[DFT (r2SCAN)] PdSi2Zr2 in Immm, No. 71: volume per atom = 17.0 Å^3/atom
[hybrid DFT (HSE06)] Tl2HgSiSe4 in I-42m, +1.2% shear strain between [110] and [001]: theoretical Eg = 1.45 eV
[r2SCAN+SOC] AuCuF6 in R-3, No. 148: volume per atom = 14.1 Å^3/atom
[DFT (LDA)] OTl2 in P-3m1, No. 164, in the Cs2O lattice: theoretical lowest direct band-gap energy E_dir = 0.202 eV
[r2SCAN+rVV10+SOC] PbPtS6Zr in P3m1, No. 156: me* = 0.58 m₀
[BEEF-vdW] Pt3Ru2 in R-3m, No. 166, +0.8% (0001) biaxial strain: volume per atom = 15.3 Å^3/atom
[rev-vdW-DF2] IrKSe2 in R3m, No. 160: elastic Debye temperature θD = 247.4 K
[PET-OMAD-S (machine-learned potential)] NiAs-type CuSn in P63/mmc, No. 194: volume per atom = 18.2 Å^3/atom [lab value: volume 19.33 Å³/atom (diffraction)]
[DFT (PBEsol)] Al2GaIn3N6 in C2/m, No. 12: average distance from the N site to its 6 nearest neighbors = 2.201 Å
[hybrid DFT (HSE06)] Cl5Cs2ISn2 in Amm2, No. 38, -1% (001) biaxial strain: lowest zone-center optical phonon frequency (negative if imaginary) = -75.32 1/cm
[SCAN] Mo3Rh2Co in P-6m2, at 4 GPa: net magnetization = 0.16 μB per atom
[DFT (r2SCAN)] Cs4HgP2 in R-3m, No. 166: directional harmonic mean hole mass ⟨1/mh*⟩⁻¹ = 1.260 m₀